Computed values

According to r²SCAN, K2NiF4-type HfO4Sr2 has a calculated band-gap energy of 4.28 eV. At the HSE06 level, MgOs2Zn5 in No. 38 shows a calculated band-gap energy of 0.00 eV. At the HSE06 level, Hg3MgPt4 in No. 139 shows a calculated band-gap energy of 0.00 eV. At the r2SCAN+rVV10 level, Mg9N2Te6 in No. 115 shows a calculated band-gap energy of 2.12 eV. According to HSE06, LiInS2 (lithium indium sulfide) in No. 58 has a calculated band-gap energy of 2.02 eV. Measurements on LiInS2 (Pna21) find a band gap of 3.6 eV. According to r²SCAN, Ca3O5Sr2 in No. 129 has a calculated band-gap energy of 3.67 eV. At the r2SCANh level, BaTiS3 (barium titanium trisulfide) in No. 9 shows a calculated band-gap energy of 1.22 eV. In experiments on BaTiS3 (quasi-1D hexagonal, P63cm), the band gap is 0.28 eV (optical absorption). At the r2SCAN+U level, CuLaO3 in No. 227 shows a calculated band-gap energy of 0.00 eV. According to HSE06, NaCu2F6 in C2/m has a calculated band-gap energy of 0.89 eV. According to r²SCAN, Ba2Sb2Te5 in P21 has a calculated band-gap energy of 0.96 eV. At the r2SCAN+rVV10 level, BrH4Mn2Rh in No. 115 shows a calculated band-gap energy of 0.56 eV. According to HSE06, As8Be7Mg5 in No. 12 has a calculated band-gap energy of 1.02 eV. At the HSE06 level, Fe4MgO8Sr in No. 162 shows a calculated band-gap energy of 4.79 eV. At the HSE06 level, MgO6Os2 in No. 12 shows a calculated band-gap energy of 1.54 eV. At the r²SCAN level, GeLuNa in No. 62 shows a calculated band-gap energy of 1.01 eV. According to r²SCAN, V2O5 (vanadia) in No. 35 has a calculated band-gap energy of 1.96 eV. In experiments on V2O5 (Pmmn), the band gap is 2.34 eV. According to r²SCAN, BFeMn in No. 63 has a calculated band-gap energy of 0.00 eV. According to r2SCAN+rVV10, R-phase BFO has a calculated band-gap energy of 1.89 eV. According to an optimally tuned hybrid, aragonite (calcium carbonate) has a calculated band-gap energy of 8.28 eV. At the r²SCAN level, Ga (elemental gallium) in No. 166 (without spin polarization) shows a calculated band-gap energy of 0.00 eV. Experimentally, Ga (phase not stated) has a band gap of 0 eV (a metal, no gap). At the an optimally tuned hybrid level, KCN (potassium cyanide) in No. 5 shows a calculated band-gap energy of 5.83 eV. At the G0W0 with spin-orbit coupling level, BiVO4 (bismuth orthovanadate) in No. 15 shows a calculated band-gap energy of 3.21 eV. At the HSE06 level, S2Sc2Se in No. 12 shows a calculated band-gap energy of 1.41 eV. According to r²SCAN, O6SiW2 in No. 8 has a calculated band-gap energy of 1.11 eV.